Simulation summary

1. ordered SrIrGe0.5Si0.5 [P4mm]: AM05 N(E) within ~0.2 eV of EF 0.525 states/eV per atom
2. C3F6 [P-1], under 4 GPa pressure: r2SCAN+D4 mean atomic volume 10.3 Å^3/atom
3. C6H12Se2 [P-1]: r2SCAN+D3(BJ)+SOC calculated minimum direct band gap 2.095 eV
4. ordered Cd0.5Hg0.25Zn0.25S [Pm], ordered, space group Pm, 46% unlike pairs: PBEsol mean atomic volume 23.5 Å^3/atom
5. KLuO2 [P63/mmc], at 10 GPa: PET-OMat-S (machine-learned potential) mean atomic volume 14.0 Å^3/atom
6. MgCdZn4O6 [P3], +3% biaxial strain in the (0001) plane, other dimensions held: HSE06 average nearest-neighbour interatomic distance 2.028 Å, minimum distance from O to its nearest neighbors 1.988 Å, longest O–neighbour distance in the first coordination sphere 2.282 Å
7. LiIO3 [P63]: HSE06@PBE calculated E_gap 4.64 eV [lab value: band gap 4.43 eV (experimental indirect gap at room temperature)]
8. hexagonal GaTe [P63/mmc], at 6 GPa: HSE06+D3(BJ) (remark: doubtful) calculated E_gap 0.32 eV [lab value: GaTe (P63/mmc): smallest direct gap 1.45 eV (film, optical transmission)]